With DFT (r2SCAN), we obtain for orthorhombic BaRbPS4 [Pnma] a ΔH_f of -1.41 eV atom⁻¹.

Calculations on Ba2Y2O5 [C2/m] with r²SCAN (on a learned potential's structures, which DFT didn't relax again where its forces were small, with any size correction from that potential's own relaxations) yield a lowest energy barrier for long-range migration of interstitial Cu of 1.673 eV.

With RPBE, we obtain for La3Sn [Pm-3m] (compare: elements) a V_0 (RPBE) of 33.32 Å3/atom, a RPBE formation energy of -0.456 eV atom⁻¹ and a RPBE max. site moment of 0.00 μB. As measured, it has a volume of 33.65 Å³/atom (diffraction).

Calculations on rhombohedral ScSb3Te6 [R-3m] with r²SCAN+rVV10 yield a ρ of 6.03 g cm⁻³, an energy relative to competing phases of 8 meV/atom and an atomization energy per atom of 3.21 eV atom⁻¹.